[HISS] Ag₂CdSnS₃Se in Cm, No. 8: average volume per atom = 25.3 Å³ per atom
[HSE06] CdO in I4/m, No. 87, uniaxial strain ε = +2.4% along [100]: lowest ω_opt(Γ) (< 0 if imaginary) = 44.68 1/cm
[r2SCAN] Pb2Mg2S3Se in R-3m: lowest ω_opt(Γ) (< 0 if imaginary) = 46.60 1/cm
[r2SCAN] BaB₂HfO₆ in R-3, No. 148, uniaxial strain ε = +2% along [11-20]: average volume per atom = 13.1 Å³ per atom; vs expt.: unstrained BaB2HfO6 (R3c): volume 13.00 Å³/atom (295 K, diffraction)
[PBEsol] CsK₂F₃ in P-3m1, No. 164 (remark: without LO-TO splitting): highest Γ-point phonon frequency = 273 1/cm
[PBEsol] Hf2TiZr6Ag3 in Cmmm: DOS near EF (about ±0.4 eV) = 0.848 states/eV per atom, polycrystalline shear modulus in the Voigt-Reuss-Hill approximation = 46.89 GPa, aggregate Young's modulus Y (VRH) = 123.5 GPa, Γ-point frequency of the computational cell's topmost phonon branch = 207.7 1/cm, HfZr₂Ag–TiZr₂Ag mixing energy (P4/mmm endmembers as reference) = 4.887 meV per atom, Poisson's ratio νH in the Hill approximation = 0.317
[PBEsol] Na₆H₄IBr in C2/m, No. 12: lowest ω_opt(Γ) (< 0 if imaginary) = 53.12 1/cm, average ε∞ = 3.380, n∞ (orientational average) = 1.838
[PET-OMat-S (machine-learned potential)] CuTiGe in I4/mmm, No. 139 (remark: without LO-TO splitting): highest Γ-point phonon frequency = 280 1/cm
[r2SCAN] NaRhSe₂ in P-3m1, No. 164: direction-averaged lattice contribution to the thermal conductivity at 300 K = 8.830 W m-1 K-1, κ_lat ⊥ c at 300 K = 12.10 W m-1 K-1, lattice contribution to the c-axis thermal conductivity at 300 K = 2.296 W m-1 K-1, Tr(κL)/3 at 300 K with zero isotopic mass variance = 9.070 W m-1 K-1
[MN12-L] HfV₂N in P4/nmm, No. 129, lattice parameters set to TiV₂N values: DOS near EF (about ±0.2 eV) = 0.821 states/eV per atom
[vdW-DF-C09] WMoO4 in R3m (remark: without LO-TO splitting): highest Γ-point phonon frequency = 734 1/cm
[HSE06+D3(BJ)] HfSn2S6 in R-3: bulk modulus K = 42 GPa
[PBEsol] W₅TiAl₂ in P-4m2, No. 115: average volume per atom = 15.2 Å³ per atom
[HSE06] TaRuCoMg in F-43m, No. 216, lattice parameters set to TaRuCoZn values: DOS near EF (about ±0.2 eV) = 0.153 states/eV per atom, largest atomic spin magnetic moment = 1.106 μ_B
[PBEsol] SrCa₂As₂ in P-3m1, No. 164: electron effective mass m* = 0.66 m₀
[r2SCAN] Al₄PAs₂Sb in P-4m2, No. 115: C33 = 110.2 GPa, C44 = 53.71 GPa, Poisson's ratio νH in the Hill approximation = 0.258, empirically predicted hardness HV = 6.416 GPa, aggregate compressional wave velocity VP = 6.024 km s⁻¹, aggregate shear-wave velocity VS = 3.442 km s⁻¹